First-principles data

[DFT-PBEsol] La2Zr2O7 (Fd-3m), -1% biaxial strain in the (001) plane: V/N = 13.9 Å^3/atom; vs expt.: unstrained La2Zr2O7 (Fd-3m): volume = 14.26 Å³/atom (diffraction)
[MACE-MPA-0 (machine-learned potential)] FeAlO4 (P2_1/c, monoclinic) (remark: not the ground state): V/N = 9.7 Å^3/atom
[DFT-PBEsol] CoAu6 (R-3m): V/N = 16.2 Å^3/atom
[DFT-PBEsol] Y6In3O2 (I4/mmm, tetragonal): V/N = 23.8 Å^3/atom
[DFT-PBEsol] BaCaHf2O6 (Fm-3m): V/N = 14.0 Å^3/atom
[DFT-r2SCAN] LiCuZnHfS4 (P222, orthorhombic), uniaxially strained by +2% along [010]: V/N = 20.5 Å^3/atom
[MACE-MPA-0 (machine-learned potential)] CaCu2Zn3O6 (P31m, trigonal): V/N = 13.0 Å^3/atom
[DFT-PBEsol] Ta3Nb2VAs3P3 (C2, monoclinic), uniaxially strained by +1.5% along [001]: V/N = 16.1 Å^3/atom
[DFT-r2SCAN] rock salt CdS, -1.5% (110) biaxial strain: V/N = 20.0 Å^3/atom; vs expt.: unstrained CdS (F-43m): volume = 24.81 Å³/atom (diffraction)
[r²SCAN+D3(BJ)] Sc2CI2 (P-3m1, trigonal): V/N = 23.1 Å^3/atom
[MACE-MPA-0 (machine-learned potential)] L10 AuCu (P4/mmm), -1.5% biaxial strain in the (100) plane: V/N = 15.0 Å^3/atom; vs expt.: unstrained AuCu (P4/mmm): volume = 14.39 Å³/atom (diffraction)
[PET-OMat-S (machine-learned potential)] Ba4Sr3MgSi4 (Pm, monoclinic): V/N = 34.2 Å^3/atom